Formula, Symmetry, Case, Functional, Remark, Result, lab value
SnO, "Pmn21, no. 31", -, HSE06@PBE, -, calculated smallest direct gap 2.556 eV, SnO (P4/nmm): smallest direct gap = 2.27 eV
HfTa3C4, C2/m, -1% biaxial strain in the (100) plane, r2SCAN, -, lattice constant a 10.63 Å; lattice constant b 3.153 Å; lattice constant c 5.457 Å; density 14.18 g/cm³; mean distance to the nearest neighbour 2.228 Å; shortest distance from Ta to its first shell of neighbours 2.218 Å, -
hcp Cu, "P63/mmc, no. 194", "(0001) biaxial strain, ε = -1%", PBEsol, without LO-TO splitting, highest zone-center phonon 255 cm⁻¹, -
SnSi3O8, "C2, no. 5", -, PBE+rVV10L+U, -, electron effective mass 0.69 electron masses, -
ZnSnO3, R3c, -, rev-vdW-DF2, -, volume 11.8 Å³ per atom, -
hexagonal ErSi2, -, -, PBEsol, -, lattice constant a 4.025 Å; lattice constant c 3.803 Å; density 6.953 g/cm³; mean distance to the nearest neighbour 2.550 Å; shortest distance from Si to its first shell of neighbours 2.324 Å; longest distance from Si to its first shell of neighbours 2.324 Å, "a = 3.799, c = 4.09 Å (hexagonal, AlB2 type, Si-deficient, also given as ErSi1.7), density = 7.31 g/cm³ (X-ray density)"
wurtzite ZnS, P63mc, +2.4% uniaxial strain along [11-20], Stillinger-Weber (force field), -, volume 19.9 Å³ per atom, unstrained ZnS (P63mc): volume = 19.81 Å³/atom (diffraction)
Si2GeO6, C222, -, PBEsol, -, lattice constant a 5.143 Å; lattice constant b 9.047 Å; lattice constant c 5.670 Å; density 2.830 g/cm³; mean distance to the nearest neighbour 1.630 Å; shortest distance from Si to its first shell of neighbours 1.615 Å, -